First-principles data

* Ru(0001) surface with a full monolayer of hydrogen adsorbed at fcc sites, reaction SiMe3(NMe2) → SiMe3* + NMe2* (SiMe3(NMe2) = (dimethylamino)trimethylsilane), 1.01 nm² periodic slab, gas held at 10 Pa: transition-state theory on rev-vdW-DF2//r2SCAN+rVV10 (remark: this method missed its lab check on sticking probabilities; another reaction may be faster; the product can fall back, so it assumes a further step that takes 1 s; with estimated vibrations) base-10 logarithm of the per-site net rate in s⁻¹ at 150 °C, assuming no competing reactions -23.0, base-10 logarithm of the per-site net rate in s⁻¹ at 250 °C, assuming no competing reactions -21.2, base-10 logarithm of the per-site net rate in s⁻¹ at 350 °C, assuming no competing reactions -19.9, base-10 logarithm of the per-site net rate in s⁻¹ at 450 °C, assuming no competing reactions -19.0
* a free-standing (111) film of 5 cation layers cut from polar orthorhombic (Pca21) ZrO2, polar axis c, at -1.5% biaxial strain, bare: PBEsol on r2SCAN+rVV10 geometries (remark: not checked against measurements) energy of the corresponding bulk at the same strain with respect to unstrained monoclinic (P21/c) bulk 63.7 meV per cation, vacuum level difference between the polar faces (positive minus negative) -1.79 eV
* amorphous Ga2O3, Ga atom (bonded to 4 O at 1.78 to 1.89 Å), no defects, quench #1: HSE06 on r2SCAN geometries (remark: such values missed their lab check; a learned potential made the glass) ⁷¹Ga C_Q -24.8 MHz
* the Σ55 (9-52)[11-2] symmetric tilt grain boundary in bcc W: r2SCAN nearest-neighbour W–W spacing (minimum) 2.44 Å
* ionizing collision of an electron with a free Rh(O)H2 molecule producing Rh(O)H + H⁺ + 2e: r2SCAN-D4//ωB97X-D3(BJ) (remark: not checked against measurements) 0 K thermochemical limit for the reaction 16.18 eV
* amorphous In2O3, In atom (neighbours O at 2.12, 2.15, 2.30, 2.33, 2.39 and 2.54 Å; H at 1.84 Å; nearest metal In at 3.14 Å; 1.84 Å from the defect) at an O vacancy holding two H (charge 0; as two H on metals; the missing O was bonded to 4 In; nearest metals In at 2.0 Å, In at 2.2 Å, In at 2.3 Å, In at 2.6 Å and In at 3.7 Å): HSE06 ΔSCF on r2SCAN geometries (remark: not checked against measurements; a learned potential made the glass) ΔBE(In 3d) relative to the In mean in the defect-free film 0.25 eV
* Si0.5Ge0.5(100)-(2×1), with one H on each dimer atom versus amorphous SiO2 with 4.1 OH per nm², initial uptake of tricarbonyl(trimethylenemethane)ruthenium with no inhibitor, partial pressure of the precursor: 10 Pa: transition-state theory on optB88-vdW//r2SCAN+rVV10 (no better than guessing on published processes) (remark: r2SCAN+rVV10 missed its lab check on sticking probabilities; first steps on ideal surfaces, not a film's selectivity; one patch of a glass that a learned potential made; the limits are for a further step that takes 1 s or no time; the reference surface relaxed to a lower form; the slab has a lower form; this approach missed its lab check on selectivity; uptake on H-terminated SiGe is rough) lower limit of [log10 R_uptake(H-terminated SiGe) − log10 R_uptake(SiO2)] at 250 °C -9.1, lower limit of [log10 R_uptake(H-terminated SiGe) − log10 R_uptake(SiO2)] at 350 °C -7.5, upper bound on log10 of the uptake rate ratio of H-terminated SiGe to SiO2 at 250 °C -6.9, upper bound on log10 of the uptake rate ratio of H-terminated SiGe to SiO2 at 350 °C -3.6
* gaseous SnMe3(CF3), name: trimethyl(trifluoromethyl)tin: ωB97M-V without VV10//ωB97X-D3(BJ) permanent electric dipole moment 3.47 D
* clean (110) surface of NiAl, Si atom (in SiH3; bonded to 3 H, and to 2 Ni of the surface) of reacted SiH3Cl (split into SiH3 (on Ni) and Cl (on Al and Ni)), coverage 1.08 × 10¹⁴ cm⁻²: r2SCAN on r2SCAN+rVV10 geometries (remark: other products may be lower) Bader charge on Si in the ground state 1.68 e, Si Bader charge (core-hole state, incl. hole charge) 0.62 e, adsorbate Bader electron gain in the core-hole state (overstates charge transfer) 1.13
* Mo(321) (stepped surface) with Ta on one top-plane Mo site: rev-vdW-DF2 h_Ta above the clean-surface top atomic plane 0.10 Å, off-center displacement of Ta 0.10 Å, distance from the tantalum atom to its nearest molybdenum neighbor 2.62 Å, Bader charge on Ta 0.27 e, Δr_max (host atoms) 0.03 Å
* amorphous multicomponent oxide with In, Ga and Zn cations in a mole ratio of 4:2:3, Zn atom (bonded to 5 O; 3.99 Å from the defect) at interstitial H (charge -1; as a hydroxyl; nearest metals Ga at 2.4 Å, Zn at 2.6 Å, Zn at 2.8 Å, In at 2.9 Å and Ga at 3.0 Å): HSE06 on r2SCAN geometries (remark: such values missed their lab check; a learned potential made the glass; metals trap two of the electrons, and in HSE06 such forms are almost never as stable as charge +1) ⁶⁷Zn C_Q 18.6 MHz
* amorphous carbon-doped silicon oxide (SiCOH) with a methyl/Si molar ratio of unity (represented by Si22C22O33H66), reaction Si-CH3 + H2O → Si-OH + CH4 of one molecule with one Si-CH3 bond, single site chosen for a low-energy transition state: bond length 1.85 Å, Si under attack with 2 O and 2 C neighbors, departing C with 3 H and 1 Si neighbors and angles to the bond of 111°, 111° and 113°: transition-state theory on r2SCAN+rVV10 (remark: not checked against measurements; the glass is a bond-switching model; may be several orders of magnitude too high; no tunnelling or back reaction) log₁₀ k (k in s⁻¹, from the reactant complex, 25 °C) -21.6, decadic logarithm of the rate in s⁻¹, normalised per bond, with the dissolved molecules in equilibrium with 1 bar of gas at 25 °C -21.9
* β-brass (CuZn) (Pm-3m): rev-vdW-DF2 (remark: has imaginary modes) mean atomic volume 12.8 Å3/atom [experimental value: volume 12.77 Å³/atom (diffraction)]
* gaseous SnMeI2, name: diiodo(methyl)tin: ωB97X-D3(BJ) zero point energy (ZPE) 1.017 eV, lowest harmonic vibrational frequency 55 cm⁻¹, highest vibrational frequency in the harmonic approximation 3194 cm⁻¹
* loss of H⁺ from [Sc(OH)(H2O)5]²⁺ to form [Sc(OH)2(H2O)4]⁺ in aqueous solution: r2SCAN-D4/SMD//B3LYP-D4 with 12 explicit outer waters (remark: the same calculation in ωB97M-V/SMD missed its lab check; the method's mean absolute error on like measurements is 2.6 log units) −log Ka at 25 °C 4.4
* the gas-phase reaction AlMe2(iBu) → AlMe2 + iBu: PBE0-D3(BJ) (remark: not checked against measurements) reaction enthalpy for bond cleavage at 298 K 312.0 kJ/mol, entropy of reaction, ΔS_rxn (T = 298 K, P = 1 bar) 177 J/(mol K)
* Ir (Fm-3m), free-standing (111) nanofilm (thickness 1.78 nm), 8 layers of atoms, upper face decorated with ordered fluorine adatoms (7.8 nm⁻²), J ∥ [1-21], T = 300 K: PBEsol on rescaled r2SCAN geometries (remark: not checked against measurements) ballistic Landauer conductance per width 33.7 G₀/nm, G_ballistic/A 1.48 ×10¹⁵ S/m², ballistic conductance per area normalized to the bulk value 0.729, relative conductivity σ/σ_bulk (constant-τ approximation, same τ for both) 0.566, G_bal/G_bal,clean along the same crystal direction 0.881
* amorphous In-Zn oxide (In:Zn = 5:1), O atom (bonded to 4 In; to 3 In without the defect; 2.52 Å from the defect) at interstitial H (charge -1; as H on metal; nearest metals In at 1.9 Å, In at 1.9 Å, In at 2.1 Å, In at 3.0 Å and In at 3.2 Å): LAK on r2SCAN geometries (remark: such values missed their lab check; a learned potential made the glass; usually not the lowest form at this charge) ¹⁷O quadrupolar coupling constant C_Q 2.54 MHz
* Al substituting for Cu at the (112)[1-10] symmetric tilt grain boundary in θ-CuAl2, 1.21 solute atoms per nm²: RPBE (remark: not checked against measurements; may include another fault beside the boundary; a lower structure may exist) E_seg at the most stable site vs. the same site type in bulk CuAl2 (negative if bound) -0.12 eV
* the gas-phase dissociative electron attachment e⁻ + SnCl(OH)2 → SnCl(OH) + OH⁻: PBE0-D3(BJ)//ωB97X-D3(BJ) (remark: not checked against measurements) 0 K thermochemical limit for the reaction 0.18 eV
* amorphous InGaZnO4, Ga atom (bonded to 5 O at 1.86 to 2.00 Å), no defects, quench #5: r2SCAN with semicore states (remark: such values missed their lab check; a learned potential made the glass) ⁷¹Ga C_Q 26.2 MHz
* deprotonation of aqueous [CeF(H2O)7]³⁺ to give [CeF(OH)(H2O)6]²⁺ and H⁺: ωB97M-V/SMD//B3LYP-D4 with no outer waters and a literature proton hydration energy (remark: this method missed its lab check; the method's mean absolute error on like measurements is 4.1 log units) −log Ka at 25 °C -7.0, standard reaction Gibbs energy at 25 °C -40.2 kJ/mol
* monolayer InSe on a polar monolayer of α-In2Se3, 1×1 on 1×1 cells, the polar layer strained to fit, the polar layer's dipole away from InSe, which lies on its sixfold side: rev-vdW-DF2 (remark: not checked against measurements) valence band edge referenced to the upper vacuum level -5.959 eV, CBM energy referenced to the top-surface vacuum level -5.495 eV
* amorphous HfF4, ligand transfer F* + HCl → Cl* + HF, which hands Cl to a top Hf atom (originally bonded to 6 F), periodic surface cell, 1.39 nm² in area: transition-state theory on HSE06-D3(BJ)//r2SCAN+rVV10 (remark: r2SCAN+rVV10 missed its lab check on barriers; one site of one small amorphous model; the products lie above the transition state) log10 of the rate of passing over the activation barrier in s⁻¹ per available site, gas reactant at 1 Torr, 150 °C 3.6, log10 of the rate of passing over the activation barrier in s⁻¹ per available site, gas reactant at 1 Torr, 250 °C 3.4, log10 of the rate of passing over the activation barrier in s⁻¹ per available site, gas reactant at 1 Torr, 350 °C 3.2, log10 k_ads→TS (s⁻¹) at 150 °C, adsorbed state as reactant 8.9, log10 k_ads→TS (s⁻¹) at 250 °C, adsorbed state as reactant 9.7, log10 k_ads→TS (s⁻¹) at 350 °C, adsorbed state as reactant 10.2